Simulation summary

Formula & Symmetry & Case & Functional & Remark & Result & lab value \\
\hline
PbSiC2 & P3m1 & (11-20) surface, 6.8 Å film & DFT (PBE) & - & E$_{surf}$ 1.1 J/m2 & - \\
Mo2 Ta1 & Fmmm & - & optB86b-vdW & doubtful: it includes the strain energy of another functional's geometry & E$_{form}$ -0.1 eV/atom & - \\
As1 B2 Sb1 & R3m & neutral V$_{\mathrm{As}}$ center, supercell size: 28 atoms & DFT (PBE) & - & net spin magnetic moment per cell 1 μ_B; maximum local spin moment 0.169 μ_B & - \\
ilmenite-type LiAsO$_3$ & - & - & HSE06@PBE & - & calculated widest band gap in the vicinity of the Fermi level 5.737 eV; calculated HOMO-LUMO energy gap ΔE$_{HL}$ 5.737 eV & - \\
Pt2Mo-type VNi2 & Immm & (010) surface, 3.5 Å film & PW91 & - & average DOS within approximately ±0.2 eV of the Fermi level 2.177 states/eV per atom & - \\
Al2 In3 N7 Sc2 & R3m & O$_{\mathrm{N}}$ center (site 2 of 7), dopant: O, 4.76% & AM05 & - & calculated widest band gap in the vicinity of the Fermi level 1.515 eV; calculated HOMO-LUMO energy gap ΔE$_{HL}$ 0.000 eV & - \\
orthorhombic CuS & Cmcm & (001) facet, 13.7 Å slab & DFT (PBE) & - & E$_{surf}$ 0.6 J/m2 & - \\
rutile (TiO$_2$) & - & (100) facet, 4.6 Å slab & HSEsol & - & VBM depth below vacuum 9.2 eV & TiO2 (P42/mnm): ionisation energy = 7.36 eV (single crystal, (001) face, photoelectron spectroscopy) \\
Hf1 S1 Se1 & P3m1 & two-dimensional crystal, 1 layer thick & DFT (LDA) & - & electron effective mass 0.33 mₑ & - \\
NaCl-type BaTe & - & - & hybrid DFT (HSE06) & - & calculated E$_{gap}$ 2.3 eV & - \\
Ge6 Si1 Sn5 & P31m & neutral V$_{\mathrm{Ge}}$ center (site 1 of 3), 36-atom supercell, elemental reference states & PBE+rVV10L & doubtful: it includes the strain energy of another functional's geometry & formation energy 1.6 eV & - \\
Ag1 Ca2 Si1 & - & film with its surfaces parallel to the (010) planes, approximately 8 Å thick, indexed in the unit cell of the ordered structure & DFT (PBE) & - & calculated E$_{gap}$ 0.0 eV & - \\
Hf2 P3 Ti2 & R3 & - & DFT (PBE) & - & a-axis lattice constant 10.84 Å; c-axis length 6.656 Å & - \\
rhombohedral BN & - & two-dimensional crystal, thickness of 3 layers & DFT (LDA) & - & cleavage energy E$_{cl}$ 0.2 J/m2 & - \\
KAuF4 & I4/mcm & neutral F vacancy, 24-atom cell, from the pure elements & PBE+D3(BJ) & - & formation energy 2.9 eV & - \\
rock-salt ScN & Fm-3m & V substituting for Sc, 1 in 16 & MACE-MPA-0 (machine-learned potential) & - & ΔE$_{sub}$ 2.0 eV & - \\
Cu1 P1 Si1 Zr1 & P4/nmm & neutral Si$_{\mathrm{Cu}}$ center, supercell size: 32 atoms & DFT (PBEsol) & - & average DOS within approximately ±0.4 eV of the Fermi level 0.306 states/eV per atom & - \\
La & - & film with its surfaces parallel to the (0001) planes, thickness ≈ 9 Å & DFT (PBE) & - & work function 3.1 eV & - \\
Ag3 P1 S4 & Pmn2$_1$ & - & DFT (PBEsol) & - & a-axis lattice constant 7.536 Å; unit-cell edge length b 6.783 Å; c-axis length 6.448 Å; volumetric mass density 4.865 g cm⁻³; avg. NN distance r$_{NN}$ 2.220 Å; smallest interatomic separation 2.055 Å & a = 7.638, b = 6.853, c = 6.498 Å (single crystal, 296 K, single-crystal XRD, on the paper's own axes) \\
AlGaAs2 & Cm & (010) surface, 17.9 Å film & DFT (r2SCAN) & doubtful: it includes the strain energy of another functional's geometry & E$_{surf}$ 0.7 J/m2 & - \\
Ca3BN3 & P4/mmm & neutral Ca vacancy (6-fold site), 28-atom cell & PBE+D4 & - & maximum local spin moment 0.543 μ_B & - \\
Pb2 S1 Te1 & C2/m & (010) facet, 11.0 Å slab & PET-OMAD-S (machine-learned potential) & - & E$_{surf}$ 0.4 J/m2 & - \\
Cl1 K1 & - & film with its surfaces parallel to the (110) planes, ~9 Å thick, outermost K replaced by Na & HSE06@PBE & - & calculated E$_{gap}$ 5.4 eV & - \\
Rb & Im$\bar{3}$m & neutral V$_{\mathrm{Rb}}$ center, 32-atom supercell, elemental reference states & WC & doubtful: it includes the strain energy of another functional's geometry & formation energy 0.8 eV & Rb (Im-3m): vacancy formation energy = 0.27 eV \\
Br1 Fe2 P1 & P4mm & - & PBE+rVV10L & doubtful: it includes the strain energy of another functional's geometry & E$_{form}$ -0.1 eV/atom & - \\
Si4 Ti1 Zr1 & F222 & (110) facet, 4.2 Å slab & DFT (PBEsol) & - & E$_{surf}$ 2.0 J/m2 & - \\
Br1 P1 Zn2 & P3m1 & - & SevenNet-l3i5+D3(BJ) (machine-learned potential) & - & single-crystal elastic constant C44 5.34 GPa; Poisson's ratio (Voigt–Reuss–Hill average) 0.350 & - \\
Ge1 Si1 Ti2 & Pmmm & - & DFT (PBE) & - & average DOS within approximately ±0.4 eV of the Fermi level 0.630 states/eV per atom & - \\
CrFeB2 & Pmc21 & (010) surface, 12.2 Å film & DFT (PBEsol) & - & work function 4.6 eV & - \\
C1 Hf1 O1 Zr1 & R3m & (11$\bar{2}$0) facet, 4.9 Å slab & DFT (PBEsol) & - & E$_{surf}$ 2.9 J/m2 & - \\
CeNiAs & P63/mmc & - & DFT (PBEsol) & without LO-TO splitting & highest-frequency Γ mode without LO–TO splitting 273 1/cm & - \\
Au1 La1 & Cmcm & (010) facet, 11.4 Å slab & DFT (r2SCAN) & doubtful: it includes the strain energy of another functional's geometry & E$_{surf}$ 0.8 J/m2 & - \\